{"formula": "tetragonal V2B", "sg": "I4/mcm", "xc": "GGA-PBE", "calculated band gap [eV]": 0.00}
{"formula": "Lu6MoSb2", "sg": "P-62m", "xc": "r²SCAN", "calculated band gap [eV]": 0.00}
{"formula": "orthorhombic DyCrB4", "sg": "Pbam", "xc": "r2SCAN+rVV10", "remark": "4f levels left out", "calculated band gap [eV]": 0.00}
{"formula": "monoclinic TiS3", "sg": "P2_1/m", "measured": "band gap 1.3 eV", "xc": "DD-r2SCANH", "calculated band gap [eV]": 1.09}
{"formula": "CaIrO3-type MgGeO3", "measured": "MgGeO3 (Pbca): optical gap 5.68 eV (polycrystal, 295 K, diffuse reflectance)", "xc": "PBE0", "calculated band gap [eV]": 5.54}
{"formula": "tetragonal ordered Ba0.5Sr0.5Au2O2", "sg": "I-4m2", "xc": "an optimally tuned hybrid with spin-orbit coupling", "calculated band gap [eV]": 2.25}
{"formula": "As2S3", "sg": "P63cm", "measured": "As2S3 (amorphous): optical gap 2.3 eV (approximate one-photon absorption edge)", "xc": "HSE06", "calculated band gap [eV]": 2.33}
{"formula": "monoclinic Rb2SnBr5Cl", "sg": "Cm", "xc": "HSE06", "calculated band gap [eV]": 2.32}
{"formula": "filled skutterudite ThOs4As12", "xc": "HSE06", "calculated band gap [eV]": 0.72}
{"formula": "BaHfF6", "sg": "R-3", "xc": "HSE06", "calculated band gap [eV]": 9.76}
{"formula": "tetragonal Na2Ge", "sg": "P4/nmm", "xc": "GGA-PBE", "calculated band gap [eV]": 0.00}
{"formula": "Li6NiN3", "sg": "Cmcm", "xc": "r²SCAN", "calculated band gap [eV]": 0.00}
{"formula": "orthorhombic Li2CO3", "sg": "Cmc2_1", "case": "start: r²SCAN", "measured": "Li2CO3 (C2/c): optical gap 7.5 eV (roughly, between 7.1 and 7.6 eV by the onset's assumed shape, at 295 K, by reflection electron energy loss spectroscopy)", "xc": "GW (G0W0@r2SCAN)", "calculated band gap [eV]": 9.41}
{"formula": "rhombohedral LaBi2Te2F2", "sg": "R-3m", "xc": "HSE06", "calculated band gap [eV]": 0.80}
{"formula": "tetragonal NaLuO2", "sg": "I4_1/amd", "xc": "G0W0 with spin-orbit coupling", "calculated band gap [eV]": 6.44}
{"formula": "Cs2K3Zn5As5", "sg": "Cm", "xc": "r2SCAN+rVV10", "calculated band gap [eV]": 0.75}